1. SrCaSeS$_{3}$ (space group C2): a calculation of effective masses (r2SCAN on HSE06+D3's structure, without spin-orbit coupling) lowest hole effective mass in any crystal direction 0.34 m0, m$_{h}$* along the heaviest direction 1.96 m0, energy separation between the highest and second-highest valence bands at the VBM k-point 1.33 eV, minimum energy separation to the next conduction band for states near the CBM 0.71 eV, minimum energy spacing between the highest and second-highest valence bands near the band edge 1.22 eV
2. Na$_{2}$Ca$_{3}$AuSb$_{3}$ (space group Amm2): a calculation of effective masses (r2SCAN on HSE06's structure, without spin-orbit coupling) lowest hole effective mass in any crystal direction 0.13 m0, m$_{h}$* along the heaviest direction 1.53 m0, energy separation between the highest and second-highest valence bands at the VBM k-point 0.16 eV, minimum energy separation to the next conduction band for states near the CBM 0.33 eV, minimum energy spacing between the highest and second-highest valence bands near the band edge 0.08 eV, mean m* of the heavier charge carrier (r²SCAN) 0.32 m0
3. Cu$_{2}$ZnO$_{2}$ (space group C222): a calculation of effective masses (r2SCAN on HSE06's structure, without spin-orbit coupling) lowest hole effective mass in any crystal direction 0.283 m0, m$_{h}$* along the heaviest direction 1.918 m0, energy separation between the highest and second-highest valence bands at the VBM k-point 1.17 eV
4. LaI3 (space group Cmcm): a calculation of effective masses (r2SCAN on HSE06+D3's structure, without spin-orbit coupling) lowest hole effective mass in any crystal direction 0.29 m0, m$_{h}$* along the heaviest direction 1.51 m0, energy separation between the highest and second-highest valence bands at the VBM k-point 0.40 eV, minimum energy separation to the next conduction band for states near the CBM 0.27 eV, minimum energy spacing between the highest and second-highest valence bands near the band edge 0.31 eV, energy separation between the CBM and the opposite-spin conduction band edge 0.00 eV
5. dolomite-type SrSn(BO$_{3}$)$_{2}$ (space group R$\bar{3}$): a calculation of effective masses (r2SCAN on HSE06's structure, without spin-orbit coupling) lowest hole effective mass in any crystal direction 2.89 m0, m$_{h}$* along the heaviest direction 9.30 m0, energy separation between the highest and second-highest valence bands at the VBM k-point 0.34 eV, minimum energy separation to the next conduction band for states near the CBM 2.58 eV, minimum energy spacing between the highest and second-highest valence bands near the band edge 0.08 eV
6. Mg6SbPN2 (space group P4/mmm): a calculation of effective masses (r2SCAN on HSE06's structure, without spin-orbit coupling) lowest hole effective mass in any crystal direction 0.32 m0, m$_{h}$* along the heaviest direction 1.27 m0, energy separation between the highest and second-highest valence bands at the VBM k-point 0.00 eV, minimum energy separation to the next conduction band for states near the CBM 0.01 eV, minimum energy spacing between the highest and second-highest valence bands near the band edge 0.00 eV, mean m* of the heavier charge carrier (r²SCAN) 0.42 m0
7. dolomite-type CaSn(BO$_{3}$)$_{2}$: a calculation of effective masses (r2SCAN on HSE06's structure, without spin-orbit coupling) lowest hole effective mass in any crystal direction 2.49 m0, m$_{h}$* along the heaviest direction 9.55 m0, energy separation between the highest and second-highest valence bands at the VBM k-point 0.32 eV, min[E$_{CB2}$(k) − E$_{CB1}$(k)] for k near the CBM (r2SCAN) 2.68 eV, minimum energy spacing between the highest and second-highest valence bands near the band edge 0.02 eV
8. CuSe$_{2}$Br (space group P2$_{1}$/c): a calculation of effective masses (r2SCAN on HSE06+D3's structure, without spin-orbit coupling) lowest hole effective mass in any crystal direction 0.82 m0, m$_{h}$* along the heaviest direction 5.25 m0, energy separation between the highest and second-highest valence bands at the VBM k-point 0.12 eV, minimum energy separation to the next conduction band for states near the CBM 0.00 eV, minimum energy spacing between the highest and second-highest valence bands near the band edge 0.00 eV
9. Na$_{2}$Sn$_{2}$S$_{3}$ (space group C2/m): a calculation of effective masses (r2SCAN on HSE06+D3's structure, without spin-orbit coupling) lowest hole effective mass in any crystal direction 0.51 m0, m$_{h}$* along the heaviest direction 2.62 m0, energy separation between the highest and second-highest valence bands at the VBM k-point 1.15 eV, minimum energy separation to the next conduction band for states near the CBM 1.02 eV, minimum energy spacing between the highest and second-highest valence bands near the band edge 0.61 eV, energy separation between the CBM and the opposite-spin conduction band edge 0.00 eV
10. TiSnO$_{3}$ (space group R$\bar{3}$): a calculation of effective masses (r2SCAN on HSE06's structure, without spin-orbit coupling) lowest hole effective mass in any crystal direction 0.47 m0, m$_{h}$* along the heaviest direction 0.68 m0, energy separation between the highest and second-highest valence bands at the VBM k-point 2.08 eV, minimum energy separation to the next conduction band for states near the CBM 0.06 eV, minimum energy spacing between the highest and second-highest valence bands near the band edge 1.95 eV, energy separation between the CBM and the opposite-spin conduction band edge 0.00 eV
11. HgGa2Se4 (space group C2/m): a calculation of effective masses (r2SCAN on HSE06+D3's structure, without spin-orbit coupling) lowest hole effective mass in any crystal direction 0.17 m0, m$_{h}$* along the heaviest direction 30.07 m0, energy separation between the highest and second-highest valence bands at the VBM k-point 0.10 eV, minimum energy separation to the next conduction band for states near the CBM 0.06 eV, minimum energy spacing between the highest and second-highest valence bands near the band edge 0.01 eV
12. WMo$_{2}$Se$_{4}$S$_{2}$ (space group P3m1): r2SCAN+D4 lowest hole effective mass in any crystal direction 0.84 m0, energy separation between the highest and second-highest valence bands at the VBM k-point 0.51 eV, hole effective mass averaged in the layer plane 0.84 m0
13. Ba$_{2}$Pb$_{2}$Al$_{2}$O$_{7}$ (space group P$\bar{3}$m1): a calculation of effective masses (r2SCAN on HSE06's structure, without spin-orbit coupling) lowest hole effective mass in any crystal direction 1.98 m0, m$_{h}$* along the heaviest direction 4.22 m0, energy separation between the highest and second-highest valence bands at the VBM k-point 0.31 eV, minimum energy separation to the next conduction band for states near the CBM 1.69 eV, minimum energy spacing between the highest and second-highest valence bands near the band edge 0.15 eV
14. chalcopyrite copper gallium sulfide (space group I$\bar{4}$2d): a calculation of effective masses (r2SCAN on HSE06's structure, without spin-orbit coupling) lowest hole effective mass in any crystal direction 0.75 m0, m$_{h}$* along the heaviest direction 1.16 m0, energy separation between the highest and second-highest valence bands at the VBM k-point 0.14 eV, minimum energy separation to the next conduction band for states near the CBM 1.10 eV, minimum energy spacing between the highest and second-highest valence bands near the band edge 0.08 eV [observed: hole mass 0.69 m_e (single crystal, Hall-effect analysis)]
15. LiSrSb (space group Pnma): a calculation of effective masses (r2SCAN on HSE06+D3's structure, without spin-orbit coupling) lowest hole effective mass in any crystal direction 0.18 m0, m$_{h}$* along the heaviest direction 0.75 m0, energy separation between the highest and second-highest valence bands at the VBM k-point 0.15 eV, minimum energy separation to the next conduction band for states near the CBM 0.45 eV, minimum energy spacing between the highest and second-highest valence bands near the band edge 0.08 eV, mean m* of the heavier charge carrier (r²SCAN) 0.45 m0
16. SrSnTeO6 (space group P312): a calculation of effective masses (r2SCAN on HSE06's structure, without spin-orbit coupling) lowest hole effective mass in any crystal direction 4.90 m0, m$_{h}$* along the heaviest direction 8.36 m0, energy separation between the highest and second-highest valence bands at the VBM k-point 0.33 eV, minimum energy separation to the next conduction band for states near the CBM 3.07 eV, minimum energy spacing between the highest and second-highest valence bands near the band edge 0.01 eV